TiAl (space group R-3m), (0001) surface, 9.1 Å film by v2-sregTM → electron work function 4.4 eV
V2MgO4 (space group I4_1/amd, #141) by LDA → electronic density of states near the Fermi level (within about 0.4 eV) 0.688 states/eV per atom, max. atomic spin moment m_s 1.534 μB [experiment: ordered moment 0.7 μB (for V, neutron diffraction)]
Zr4N4AtI3 (space group Fmm2, #42) by DD-r2SCANH → computed E_g 2.4 eV
NiPt2Fe3 (space group C2/m, #12) by PBEsol (remark: without LO-TO splitting) → highest optical phonon frequency at Γ 284 cm⁻¹
SnInBr3 (space group R3c, #161) by PET-OMAD-S (machine-learned potential) → enthalpy of formation -0.8 eV per atom
SnSrRb2Te4 (space group I-42m, #121), (001)-oriented surface, 8.0 Å thick film by HSE06 → mean nearest-neighbor separation 3.025 Å, slab thickness between the outermost nuclei 7.730 Å, closest atom–atom distance 2.718 Å
InAl3Te4 (space group P63mc), Bi substituting for Te (site 1 of 4), 1 in 24 by r2SCAN+D3(BJ) → unit-cell parameter a 4.150 Å, c-axis length 34.58 Å, doped-site bond distance d_avg, averaged over the 3 nearest neighbours 2.700 Å, relative variation of the volume per atom -0.268 %
NiHg2TeO6 (space group R-3, #148), neutral O vacancy, 40-site supercell by PBEsol (remark: not the ground state; doubtful: the moment doesn't fit the electron count, so bands are partly filled on this k-mesh) → electronic density of states near the Fermi level (within about 0.4 eV) 0.152 states/eV per atom, spin polarisation near the Fermi level -55.65 %, total magnetization of the cell 7.895 μB, max. atomic spin moment m_s 1.542 μB
Sc6IrTe2 (space group P31m) by HISS → electronic density of states near the Fermi level (within about 0.4 eV) 0.695 states/eV per atom
RuZr5 (space group C2/m, #12), (100)-oriented surface, 20.5 Å thick film by r²SCAN → mean nearest-neighbor separation 2.846 Å, slab thickness between the outermost nuclei 18.71 Å, closest atom–atom distance 2.694 Å
PbSn5O8 (space group P2/m, #10) by r²SCAN → optical reflectance for 589 nm light 15.22 %, RI at 589 nm 2.231, extinction coefficient κ (λ = 589 nm) 0.295, RI at 193 nm 2.079, extinction coefficient κ (λ = 193 nm) 1.326
MgTe (magnesium telluride) (space group Pmmn, #59), (010)-oriented surface, 7.0 Å thick film by PBEsol → ionization energy 5.7 eV
PdTa8 (space group I4/mmm, #139), (100)-oriented surface, 14.4 Å thick film by LDA (remark: doubtful: it includes the strain energy of another functional's geometry) → surface energy σ 3.7 J m-2
In3Se (space group R-3m, #166) by r²SCAN → unit-cell parameter a 3.993 Å, c-axis length 23.26 Å
ordered SnS0.5Se0.5 (space group R3m, #160), neutral Sn vacancy (next to 3 Se), 28-atom host supercell, chemical potentials taken from the elemental phases by HSE06 (remark: doubtful: it includes the strain energy of another functional's geometry) → defect formation energy 1.0 eV
SrHfO3 (strontium hafnate) (space group R-3c, #167), neutral Hf-on-Sr antisite defect, 40-atom host supercell, chemical potentials taken from the elemental phases by LDA (remark: doubtful: it includes the strain energy of another functional's geometry) → defect formation energy 4.8 eV
MgPSe3 (space group R-3, #148), two-dimensional crystal, 2-layer by HSEsol → EA 3.6 eV
RuIr3 (space group C2/m), In substituting for Ir (site 3 of 3), 1 in 24 by PBEsol → electronic density of states near the Fermi level (within about 0.4 eV) 0.893 states/eV per atom
SnTi2ZrSe8 (space group P2, #3) by r2SCAN+D3(BJ) → atomic volume 24 Å³/atom
In2SSeTe, neutral Se-on-Te antisite defect in a sheet, 35-site supercell by PBEsol (remark: doubtful) → electron work function 5.0 eV
Cu5Pt7 (space group C2, #5), Pt-site Au (site 3 of 5), 1 of 21 replaced by PBEsol → substitution energy 0.3 eV
SnCs2Br4I2 (space group I4/mmm, #139) by PBEsol → computed min. direct gap 0.602 eV [experiment: SnCs2Br4I2 (alloy, Fm-3m): optical gap 1.63 eV (film, UV-vis-NIR absorption edge)]
NbPdGe (space group P-62m), neutral Pd-on-Ge antisite (next to 3 Nb and 6 Pd), 27-atom cell, from the pure elements by r²SCAN → defect formation energy 1.0 eV
CaCuAl (space group Pnma), (100) surface, 3.5 Å film by HSE06 (remark: doubtful) → electronic density of states near the Fermi level (within about 0.2 eV) 0.433 states/eV per atom